Calculated properties

lithium antimonide LiSb (P4/mmm) / PET-MAD-S 1.6 (machine-learned potential) / c44: 6.95 GPa / ν_VRH: 0.341 / longitudinal sound velocity v_l (polycrystalline): 3.514 km/s / transverse wave speed c_T in a polycrystalline solid: 1.727 km/s / θ_D from the mean sound velocity: 207.2 K
CdCo6Ge6 (P6/mmm) / MACE-MPA-0 (machine-learned potential) / c44: 34.58 GPa / ν_VRH: 0.336 / longitudinal sound velocity v_l (polycrystalline): 5.247 km/s / transverse wave speed c_T in a polycrystalline solid: 2.608 km/s / θ_D from the mean sound velocity: 366.5 K
2H-SiGe / PET-OMat-S (machine-learned potential) / c44: 44.24 GPa / ν_VRH: 0.208 / empirical-model Hv: 7.842 GPa / longitudinal sound velocity v_l (polycrystalline): 6.078 km/s / transverse wave speed c_T in a polycrystalline solid: 3.692 km/s / θ_D from the mean sound velocity: 433.8 K
potassium zirconium tungsten oxide K₂ZrWO₆ (P4/mmm) / PET-MAD-S 1.6 (machine-learned potential) / c44: 78.16 GPa
TaAs (I41md) / PET-MAD-S 1.6+D3(BJ) (machine-learned potential) / c44: 88.99 GPa / ν_VRH: 0.241 / longitudinal sound velocity v_l (polycrystalline): 4.839 km/s / transverse wave speed c_T in a polycrystalline solid: 2.826 km/s / θ_D from the mean sound velocity: 362.7 K
Ru₃Co₆Ag₅ intermetallic (P3m1) / SevenNet-0 (machine-learned potential) / c44: 19.88 GPa
WTiGe₂Si₂ (P4mm) / MACE-MPA-0 (machine-learned potential) / c44: 101.1 GPa / ν_VRH: 0.213 / longitudinal sound velocity v_l (polycrystalline): 5.758 km/s / transverse wave speed c_T in a polycrystalline solid: 3.478 km/s / θ_D from the mean sound velocity: 468.1 K
wurtzite ZnO (P6₃mc) / PET-MAD-S 1.6 (machine-learned potential) / c44: 37.47 GPa; vs experimental value: C44 = 42.47 GPa (single crystal, 300 K)
CSi5 (P3m1) / PET-OMat-S (machine-learned potential) / c44: 57.99 GPa / ν_VRH: 0.245 / empirical-model Hv: 9.164 GPa / longitudinal sound velocity v_l (polycrystalline): 8.474 km/s / transverse wave speed c_T in a polycrystalline solid: 4.923 km/s / θ_D from the mean sound velocity: 634.4 K
In₂GaP₂Sb (P3m1) / PET-OMAD-S (machine-learned potential) / c44: 21.50 GPa
Al₂SbAs (P-4m2) / PET-OMAD-S (machine-learned potential) / c44: 42.24 GPa / ν_VRH: 0.263 / empirical-model Hv: 4.900 GPa / longitudinal sound velocity v_l (polycrystalline): 5.013 km/s / transverse wave speed c_T in a polycrystalline solid: 2.842 km/s / θ_D from the mean sound velocity: 318.0 K
titanium tantalum niobium nitride TiTa₂Nb₃N₆ (P3m1) / PET-MAD-S 1.6 (machine-learned potential) / c44: 203.9 GPa / ν_VRH: 0.174 / longitudinal sound velocity v_l (polycrystalline): 7.424 km/s / transverse wave speed c_T in a polycrystalline solid: 4.662 km/s / θ_D from the mean sound velocity: 694.1 K